Computed values

compound  space group  case  method  result  measured
CaLiNiP2  I-4m2  -  DFT-r2SCAN  density of states within about 0.2 eV of the Fermi energy 0.252 states/eV per atom  -
BaYCrO4  Pnma  -  PBE+U  V/N 13.8 A^3/atom  -
TiSiP2O  Cc  -  DFT-PBEsol  heat of formation -0.93 eV per atom  -
Mn2IrCu  C2/m  with the lattice vectors of Mn2IrPd  DFT-PBE  largest on-site spin moment 3.122 μB  -
NaNbSe2  P63/mmc  -  DFT-PBEsol  bulk modulus K 67 GPa  -
fcc cobalt  -  -  DFT-r2SCAN  density of states within about 0.2 eV of the Fermi energy 0.647 states/eV per atom; average electron speed at the Fermi level 5.379 10⁵ m/s; spin polarization ratio near the Fermi energy -61.16 %; largest on-site spin moment 1.894 μB  Co (cubic close-packed (fcc), nanocrystalline, Fm-3m): ordered moment 1.8 μB (film, 21.6 nm, for Co, 300 K, SQUID magnetometry)
Th3Al2  P4/mbm  -  DFT-r2SCAN  lattice parameter a 8.595 Å; lattice parameter c 3.731 Å; density 9.038 g/cm³; average nearest-neighbour interatomic distance 3.034 Å; shortest Th nearest-neighbour distance 3.123 Å; maximum first-shell Th–neighbour separation r_max 3.731 Å  a = 8.125, c = 4.217 Å (U3Si2 type), density 8.945 g/cm³ (X-ray density)
NaI  I41/amd  -  PBE+D3(BJ)  direction-averaged optical dielectric constant 3.390; orientationally averaged refractive index in the long-wavelength limit 1.841; refractive index difference n_e − n_o -0.001  NaI (Fm-3m): refractive index 1.85 (298 K, Tl-activated); NaI (NaCl type, Fm-3m): electronic permittivity 2.91